Within HSE06, Gd₂SnI₂ (P3̄m1) is found to have a calculated least direct gap of 0.71 eV.
RbKTe (P4/nmm) was studied in derived from AMSET without the carriers' screening of phonons (r²SCAN's bands fitted to HSE06's, with spin-orbit coupling), and from the phonons' Boltzmann equation (r²SCAN+rVV10), where its peak figure of merit with holes at 600 K for the lattice scaled from 300 K equals 0.142.
GdNbRu2 (Fm-3m) was studied in r2SCAN, where its bulk modulus equals 176 GPa.
SrZnSb₂ (Pnma) was studied in Meep, on r²SCAN+rVV10, where its wire-grid extinction ratio at 193 nm equals 9.7 dB and its wire-grid transmittance at 193 nm equals 27 %.
bavsiite (BaVSi₂O₇) was studied in r²SCAN+U, where its volume equals 13.0 Å³/atom.
Co₂GeAs(011) (P2₁/c) (no spin) was studied in PBEsol, where its work function equals 4.94 eV.
La₂ZnFeO₆ (C2/m) was studied in r²SCAN with the gap of HSE06, with independent particles, where its film's extinction coefficient k at 193 nm equals 0.53 and its film's refractive index n at 193 nm equals 2.21.
rock salt CaO was studied in r²SCAN+U+rVV10, where its volume equals 13.7 Å³/atom. Experimentally, CaO (Fm-3m) has a volume of 13.92 Å³/atom (298 K, diffraction).
Within HSE06, HgCdS2 (P3m1) is found to have a calculated band gap of 1.14 eV.
orthorhombic Cu₈SiS₆ was studied in HSE06, where its calculated least direct gap equals 1.99 eV. In the lab, Cu8SiS6 (phase matching PDF 00-039-1198, Pmn21) shows a band gap of 1.84 eV (film, photoluminescence).
Ba₂CrNbO₆ (R3̄m) was studied in r2SCAN, where its largest atomic moment equals 2.30 μB, its magnetisation equals 0.00 T and its lead of parallel spins over the best other order equals -25 meV per magnetic atom.
SrZn₅(112̄1) (P6/mmm) was studied in r2SCAN, where its work function equals 3.45 eV.
Hf4BN3 (Pm-3m) was studied in the bands' velocities (r²SCAN, with PBEsol's spin-orbit correction), where its plasma energy in r2SCAN, with any correction for spin-orbit coupling equals 5.65 eV.
CuInSnS4 (Imma) was studied in strained cells' levels (r²SCAN, without spin-orbit coupling), where its holes' deformation potential equals 1.1 eV.
Within r2SCAN, the (10-11) surface of Zr2Fe3Al (P63/mmc) is found to have a surface energy of 2.30 J/m2.
Within Boltzmann equation in r²SCAN, RbGe₃As₃ (Pnma) is found to have a share of the lattice thermal conductivity that is tunnelling between modes at 300 K by the Boltzmann equation in r2SCAN of 4.40 %, a ratio of the best direction's lattice thermal conductivity to the worst's at 300 K by the Boltzmann equation in r2SCAN of 12.93, a lattice thermal conductivity in its worst direction at 300 K by the Boltzmann equation in r2SCAN of 0.35 W/(m K), a mean width of the phonons, as a share of their frequency, at 300 K by the Boltzmann equation in r2SCAN of 1.60 % and a mean lattice thermal conductivity at 300 K by the Boltzmann equation in r2SCAN of 1.90 W/(m K).
Ca₃Ni₄Sn₄ (Immm) was studied in r²SCAN, from the optical spectrum, where its plasma energy of the free electrons equals 3.14 eV.
SrMn₂As₂ (I4/mmm) was studied in r2SCAN, where its bulk modulus equals 51 GPa.
Ag4(SeO4)Te (P213) was studied in r2SCAN, where its bulk modulus equals 39 GPa.
The (20-21) surface of CaCu3Ga2 (P6/mmm) was studied in r2SCAN, where its surface energy equals 1.07 J/m2.
Within DD-RSH-CAM with spin-orbit coupling, BiBO3 (P21/c) is found to have a calculated band gap of 5.01 eV.
LiLuTeS (P3m1) was studied in r2SCAN, where its lattice thermal conductivity along a at 300 K by the Boltzmann equation in r2SCAN equals 11.73 W/(m K), its lattice thermal conductivity along b at 300 K by the Boltzmann equation in r2SCAN equals 11.73 W/(m K), its lattice thermal conductivity along c at 300 K by the Boltzmann equation in r2SCAN equals 3.59 W/(m K), its free path beyond which half of the heat is carried at 300 K by the Boltzmann equation in r2SCAN equals 62.9 nm, its mean lattice thermal conductivity with one isotope of each element at 300 K by the Boltzmann equation in r2SCAN equals 9.17 W/(m K) and its share of the heat-carrying phonons' scattering that is by four-phonon collisions at 300 K by the Boltzmann equation in r2SCAN equals 14.6 %.
NiRhGe(101) (Pnma) (no spin) was studied in r²SCAN+rVV10, where its surface energy equals 2.24 J/m2.
Within Meep, on r²SCAN+rVV10, CaRhP (Pnma) is found to have a wire-grid extinction ratio at 365 nm of 21.7 dB and a wire-grid transmittance at 365 nm of 66 %.
Within r2SCAN, ScZrN₂ (R3̄m) is found to have a volume of 11.7 Å³/atom.
Within HSE06, LiSr₄CuO₄(CO₃)₂ (Amm2) is found to have a calculated band gap with spin-orbit coupling of 2.73 eV.
Bi2ZnF8 (C2/m) was studied in HSE06, where its calculated band gap equals 6.19 eV.
Tl₃AsS₃ (Cm) was studied in r²SCAN+rVV10, where its volume equals 28.8 Å³/atom. In experiments on Tl3AsS3 (R3m), the volume is 26.41 Å³/atom (diffraction).
LiBa₄CuO₄(CO₃)₂ (I4̄2m) was studied in HSE06, where its magnetic moment equals 0.00 μB/atom.
CsLaSe₂(0001) (R3̄m) was studied in r2SCAN, where its surface energy equals 0.37 J/m2.
Within r2SCAN, PrNdCo4 (Pmmm) is found to have a bulk modulus of 95 GPa.
Sc₃Bi₂Se (Immm) was studied in r2SCAN, where its bulk modulus equals 69 GPa.